Cd4MgS5 in R3m, no. 160 by DFT-r2SCAN => lowest optical phonon at the zone centre (negative if imaginary) 29.99 cm⁻¹, mean lattice thermal conductivity at 300 K 9.741 W/(m K), lattice thermal conductivity across the c axis at 300 K 10.94 W/(m K), lattice thermal conductivity along the c axis at 300 K 7.351 W/(m K), mean lattice thermal conductivity at 300 K with a single isotope of each element 10.09 W/(m K)
Ge7S2SeTe4 in R3m, no. 160 by r2SCANh => theoretical smallest direct gap 1.067 eV
TaMoW2 in Fm-3m, no. 225, at the lattice parameters of TaNbW2 by DFT-r2SCAN => electron-phonon coupling constant λ 0.236, electrons' mean free path at 300 K 18.26 nm
GaAlN2 in Pmc21, -2% biaxial strain in the (001) plane by DFT-HSE06 => volume 10.5 Å³ per atom
Mn2InGa in P4/mmm by DFT-r2SCAN => lowest optical phonon at the zone centre (negative if imaginary) 89.96 cm⁻¹
In2AlSb3 in Cmc21 by DFT-PBEsol => volume 32.6 Å³ per atom
Cl in Fmmm, at 2 GPa by DFT (LDA) (remark: without LO-TO splitting) => highest zone-center phonon 435 cm⁻¹; vs observed: Cl (Cmce) at ambient pressure: highest zone-centre phonon = 540 cm⁻¹ (15 K, Raman spectroscopy)
chalcopyrite ZnGeP2 in I-42d by DFT-r2SCAN (remark: without LO-TO splitting) => highest zone-center phonon 394 cm⁻¹; vs observed: highest zone-centre phonon = 399 cm⁻¹ (optical phonon spectroscopy)